Simulation summary

Task: estimate the LDA result for HfSiC₂ (space group Cm).
Answer: average volume per atom 11.7 A^3/atom

In experiments on unstrained LiOH (P4/nmm), the volume is 9.08 Å³/atom (diffraction).
Task: estimate the PET-OMat-S+D3(BJ) (machine-learned potential) result for lithium hydroxide (LiOH) (space group P4/nmm) (ε_biax = +2% in the (001) plane).
Answer: average volume per atom 8.5 A^3/atom

Q: What does LDA give for InGa₂P₃ (space group Imm2) (pressurized to 8 GPa)?
A: The average volume per atom is 19.8 A^3/atom.

As measured, ZrH2 (I4/mmm) has a volume of 9.09 Å³/atom (diffraction).
Q: What does GGA-PBEsol give for δ-zirconium dihydride (space group Fm-3m)?
A: The average volume per atom is 9.0 A^3/atom.

Task: estimate the GGA-PBEsol result for SrAl₂HfO₆ (space group P4/mmm).
Answer: average volume per atom 10.0 A^3/atom

Task: estimate the GGA-PBEsol result for BaSrZr2O6 (space group P4/mmm) (-0.75% biaxial strain in the (001) plane).
Answer: average volume per atom 14.2 A^3/atom

Task: estimate the SevenNet-0 (machine-learned potential) result for Li₃CuF₆ (space group R-3).
Answer: average volume per atom 10.6 A^3/atom

In the lab, MoS2 (R3m) shows a volume of 17.68 Å³/atom (diffraction).
Q: What does r2SCAN+rVV10 give for 3R-MoS2 (space group R3m)?
A: The average volume per atom is 18.0 A^3/atom.

Experimentally, unstrained CuAlO2 (P63/mmc) has a volume of 9.99 Å³/atom (diffraction).
Q: What does PBEsol+D3 give for 2H delafossite cuprous aluminate (ε_biax = +2.4% in the (0001) plane)?
A: The average volume per atom is 10.2 A^3/atom.

When AlAs (F-43m) is measured, the volume is 22.67 Å³/atom (diffraction).
Task: estimate the GGA-PBEsol result for aluminum arsenide (AlAs).
Answer: average volume per atom 23.0 A^3/atom

Task: estimate the GFN1-xTB (tight binding) result for ZrTi₄N₅ (space group R-3m) (ε_biax = +1.6% in the (10-10) plane).
Answer: average volume per atom 9.5 A^3/atom

Q: What does PET-OMat-S (machine-learned potential) give for AuIn (space group P4/mmm) (starting from the P4/mmm structure)?
A: The average volume per atom is 21.4 A^3/atom.

Task: estimate the MACE-MPA-0 (machine-learned potential) result for gallium antimonide (GaSb) (space group I-4m2).
Answer: average volume per atom 24.0 A^3/atom

In the lab, CdTe (F-43m) shows a volume of 34.01 Å³/atom (diffraction).
Q: What does GGA-PBE give for wurtzite cadmium telluride?
A: The average volume per atom is 36.6 A^3/atom.

Task: estimate the rigid-ion Morse (force field) result for SnSi₂O₆ (space group C222) (ε_biax = -1.6% in the (001) plane).
Answer: average volume per atom 16.6 A^3/atom

Measurements on BiSeI (Pnma) find a volume of 32.34 Å³/atom (293 K, diffraction).
Q: What does CHGNet 0.3.0+D3(BJ) (machine-learned potential) give for bismuth selenoiodide (BiSeI) (space group Pnma)?
A: The average volume per atom is 30.5 A^3/atom.

Experiment gives unstrained IrO2 (P42/mnm) a volume of 10.68 Å³/atom (diffraction).
Q: What does LDA give for iridium dioxide (IrO₂) (space group P4₂/mnm) (-2% axial strain in the [001] direction)?
A: The average volume per atom is 10.2 A^3/atom.

Task: estimate the PET-OMat-S (machine-learned potential) result for LaYRu6Si4 (space group Pmmm).
Answer: average volume per atom 16.5 A^3/atom

Q: What does MACE-MPA-0+D3(BJ) (machine-learned potential) give for Ga₅Al₃Se₈ (space group P3m1) (ε_biax = +3% in the (0001) plane)?
A: The average volume per atom is 25.7 A^3/atom.

Q: What does GGA-PBEsol give for ZrSnO₄ (space group Cmmm)?
A: The average volume per atom is 12.5 A^3/atom.

Q: What does GGA-PBEsol give for YScTa₂O₈ (space group P2) (-1% axial strain in the [010] direction)?
A: The average volume per atom is 12.0 A^3/atom.

Q: What does rVV10 give for VMoCl6 (space group P-31m) (+2% biaxial strain in the (10-10) plane)?
A: The average volume per atom is 24.3 A^3/atom.

Task: estimate the PET-OMat-S (machine-learned potential) result for Y₂ZnO₄ (space group R3m).
Answer: average volume per atom 14.7 A^3/atom

Experiment gives LaAlO3 (Pm-3m) a volume of 11.08 Å³/atom (diffraction).
Task: estimate the GGA-PBEsol result for LaAlO3 (space group Imma).
Answer: average volume per atom 10.8 A^3/atom